Calculated properties

Q: What does HSE06 give for Cs$_{3}$YF$_{6}$ [P$\bar{1}$, no. 2]?
A: The calculated VBM–CBM gap is 8.14 eV.

Task: estimate the HSE06 result for PdSBr$_{2}$ [P$\bar{1}$, no. 2].
Answer: calculated VBM–CBM gap 2.14 eV

Q: What does PBE0 give for LuSiH$_{4}$Cl$_{3}$ [R$\bar{3}$, no. 148]?
A: The calculated VBM–CBM gap is 7.37 eV.

Q: What does HSE06 give for ReI2Cl2 [Fdd2]?
A: The calculated VBM–CBM gap is 1.91 eV.

Q: What does r2SCAN give for Nb$_{3}$Mo$_{3}$AlSn [R3, no. 146]?
A: The calculated VBM–CBM gap is 0.00 eV.

Q: What does PBE give for SrCuBi [P6$_{3}$/mmc, no. 194]?
A: The calculated VBM–CBM gap is 0.00 eV.

Task: estimate the PBE result for CeIr2BeSi [P4/nmm].
Answer: calculated VBM–CBM gap 0.00 eV

Task: estimate the r2SCANh result for ScWCl$_{6}$ [Fm$\bar{3}$m, no. 225].
Answer: calculated VBM–CBM gap 1.62 eV

Q: What does HSE06 give for K$_{7}$Au$_{2}$O$_{3}$I$_{3}$ [Amm2, no. 38]?
A: The calculated VBM–CBM gap is 3.27 eV.

Q: What does r2SCAN give for Rh$_{3}$Be$_{4}$ [R$\bar{3}$, no. 148]?
A: The calculated VBM–CBM gap is 0.00 eV.

Task: estimate the HSE06 result for Ra2MgCl6 [Fm-3m].
Answer: calculated VBM–CBM gap 5.95 eV

Task: estimate the GW (G0W0@HSE06) result for tetragonal magnesium hydride.
Answer: calculated VBM–CBM gap 6.56 eV

Q: What does PBE give for KBi$_{2}$CuS$_{4}$ [Cmc2$_{1}$, no. 36]?
A: The calculated VBM–CBM gap is 0.69 eV.

Q: What does r2SCAN give for Ce$_{2}$FeGa$_{6}$ [Fm$\bar{3}$m, no. 225]?
A: The calculated VBM–CBM gap is 0.00 eV.

Q: What does HSEsol give for wulfenite (PbMoO4) [I41/a]?
A: The calculated VBM–CBM gap is 3.73 eV.

Task: estimate the HSE06 result for CsBaBr$_{3}$ [Cmcm, no. 63].
Answer: calculated VBM–CBM gap 5.66 eV

Experiment gives Sr2TiO4 (I4/mmm) a band gap of 3.25 eV (powder, photoelectrochemical photocurrent spectrum).
Task: estimate the HSE06 result for Ruddlesden-Popper strontium orthotitanate [I4/mmm, no. 139].
Answer: calculated VBM–CBM gap 3.54 eV

Task: estimate the GW (G0W0@r2SCAN) result for cubic Ca$_{3}$PCl$_{3}$.
Answer: calculated VBM–CBM gap 3.88 eV

Q: What does r2SCAN give for Tl$_{2}$CoF$_{4}$ [I4/mmm, no. 139]?
A: The calculated VBM–CBM gap is 1.73 eV.

Task: estimate the HSE06 result for AgBe3AlTe5 [P1].
Answer: calculated VBM–CBM gap 2.65 eV

Task: estimate the HSE06 result for Cu$_{7}$B$_{6}$S$_{6}$ [R$\bar{3}$, no. 148].
Answer: calculated VBM–CBM gap 1.53 eV

Task: estimate the HSE06 result for RbCdZrF7 [Cmcm].
Answer: calculated VBM–CBM gap 7.54 eV

Q: What does HSE06 give for Na$_{4}$NiPtP$_{4}$ [C2/m, no. 12]?
A: The calculated VBM–CBM gap is 0.43 eV.

Task: estimate the HSEsol result for KSc2InTe4 [C2/m].
Answer: calculated VBM–CBM gap 1.13 eV